Crystal  Symmetry  System  Theory  Remark  Result  experiment
C54 titanium disilicide  -  +3% uniaxial deformation along [001], cell otherwise fixed  PBEsol  -  DOS within ~0.2 eV of EF 0.398 states/eV per atom  -
ordered AlP0.5As0.5  R3m  +1.5% axial strain in the [0001] direction  LDA  -  hole conductivity effective mass (directional harmonic mean) 0.279 m_e; strain energy 2.118 meV/atom; longitudinal stress in uniaxial tension (+) or compression (−) 2.144 GPa  -
AlGaIn4Sb6  Cm  +1% axial strain in the [100] direction  PBEsol  -  calculated bandgap energy 0.00 eV  -
SbGaS2Te  Imm2  -  LDA  doubtful: it includes the strain energy of another functional's geometry  enthalpy of formation -0.19 eV per atom  -
galaxite (manganese aluminate)  -  -  LDA  -  magnetization M 0.00 μ_B/atom  -
GaInNAs  Pmm2  -  PET-OMat-S (machine-learned potential)  -  shear modulus (VRH average) 29.24 GPa; E_VRH 78.16 GPa  -
Ni4N  Pm-3m  -  PBE  -  magnetization M 0.36 μ_B/atom  -
CdPbS2  P3m1  in the PbCdSe2 lattice  HSE06@PBE  -  calculated smallest direct gap 2.372 eV  -
Ga8CuSc2  P4/mmm  in the Lu2CuGa8 lattice  r2SCAN  -  average nearest-neighbor distance 2.723 Å; average distance from the Sc site to its 13 nearest neighbors 2.976 Å  -
Pb3Ti2SnO9  P4mm  +1.5% biaxial strain in the (001) plane  PBEsol  -  mean atomic volume 12.9 Å³/atom  -
CdI2-type hafnium diselenide  -  -  PBE+D3(BJ)  -  lowest zone-centre optic mode frequency (negative when imaginary) 97.55 cm⁻¹  -
ferroelectric lithium tantalate  -  -  PBEsol  -  mean atomic volume 10.5 Å³/atom  volume 10.57 Å³/atom (293 K, diffraction)